DFT results

Task: estimate the DFT-r2SCAN result for TiVC2 (P4/mmm).
Answer: bulk modulus 290 GPa

Task: estimate the DFT-r2SCAN result for Hf3Be4C5 (R-3m).
Answer: bulk modulus 218 GPa

Task: estimate the DFT-r2SCAN result for the Li-Pd-Pt compound Li<sub>5</sub>Pd<sub>4</sub>Pt (No. 166).
Answer: bulk modulus 95 GPa

Q: What does DFT-r2SCAN give for Be<sub>4</sub>HgTeSe<sub>3</sub> (No. 160)?
A: The energy of formation is -0.7 eV/atom.

In the lab, WTe2 (Pmn21) shows a formation enthalpy of -38 kJ/mol (single crystal, 298.15 K, fluorine combustion calorimetry).
Task: estimate the DFT-r2SCAN result for WTe<sub>2</sub> (tungsten telluride) (No. 62).
Answer: energy of formation -0.1 eV/atom

Task: estimate the DFT-r2SCAN result for HfTi<sub>2</sub>TaN<sub>4</sub> (hafnium titanium tantalum nitride) (No. 139).
Answer: logarithmic mean energy of the phonons that couple in r2SCAN 16.2 meV, London penetration depth without defects 39 nm, coherence length without defects in r2SCAN 14 nm, spread of the superconducting gap over the Fermi surface in r2SCAN 37 % and product of λ and the phonons' mean square energy in r2SCAN 1217 meV²

Q: What does DFT-HSE06 give for RbLi3Lu2O5 (Cmcm)?
A: The energy of formation is -2.6 eV/atom.

Q: What does DFT-r2SCAN give for Sc5Ta2B12 (Immm)?
A: The bulk modulus is 220 GPa.

Task: estimate the r²SCAN+rVV10 result for SnGeBr8 (F-43m).
Answer: shear modulus 4 GPa and Young's modulus 10 GPa

Task: estimate the DFT-HSE06 result for ordered Na<sub>0.5</sub>Li<sub>0.5</sub>VMoO<sub>6</sub> (No. 8).
Answer: theoretical band gap 4.1 eV

Q: What does Boltzmann equation in r²SCAN give for Cs<sub>6</sub>TlGaSb<sub>4</sub> (cesium thallium gallium antimonide) (No. 11) (temperature: 300)?
A: The mean lattice thermal conductivity in r2SCAN at 300 K is 0.17 W/(m K), the lattice thermal conductivity in its worst direction at 300 K by the Boltzmann equation in r2SCAN is 0.12 W/(m K), the ratio of the best direction's lattice thermal conductivity to the worst's at 300 K by the Boltzmann equation in r2SCAN is 1.79, the mean width of the phonons, as a share of their frequency, at 300 K by the Boltzmann equation in r2SCAN is 7.70 % and the share of the lattice thermal conductivity that is tunnelling between modes at 300 K by the Boltzmann equation in r2SCAN is 49.00 %.

Task: estimate the DFT-r2SCAN result for Hf4Ni4Ga2SbAs (Pm).
Answer: bulk modulus 158 GPa

Q: What does DFT-r2SCAN give for Bi<sub>7</sub>Pt<sub>10</sub>O<sub>24</sub> (bismuth platinum oxide) (No. 1)?
A: The density is 11.72 g/cm³, the energy above competing phases is 45 meV/atom, the cohesive energy is 4.31 eV/atom and the states at Fermi level is 0.38 per eV per atom.

Q: What does DFT-r2SCAN give for Cu<sub>6</sub>AlSi (copper aluminum silicide) (No. 25)?
A: The shear modulus is 59 GPa and the Young's modulus is 158 GPa.

Experiment gives YGa2 (P6/mmm) a formation enthalpy of -204 kJ/mol, or -0.706 eV per atom (give or take 0.024, by direct synthesis calorimetry).
Q: What does DFT-r2SCAN give for the Y-Ga compound YGa<sub>2</sub> (No. 191)?
A: The energy of formation is -0.8 eV/atom.

Q: What does AMSET without the carriers' screening of phonons (r²SCAN's bands fitted to HSE06's, with spin-orbit coupling) give for LuAgMgTe<sub>3</sub> (lutetium silver magnesium telluride) (No. 160) (temperature: 600, bands: hse06, carriers: electrons, doping: 19)?
A: The Seebeck coefficient with 10¹⁹ electrons per cm³ at 600 K by AMSET is -471 μV/K, the peak power factor with electrons at 600 K by AMSET is 19.1 μW/(cm K²), the peak power factor with electrons at 600 K by AMSET along the best axis is 28.6 μW/(cm K²), the ratio of the best axis's peak power factor with electrons at 600 K by AMSET to the worst axis's at that doping is 154.4 and the peak figure of merit with electrons at 600 K for an assumed lattice is 0.78.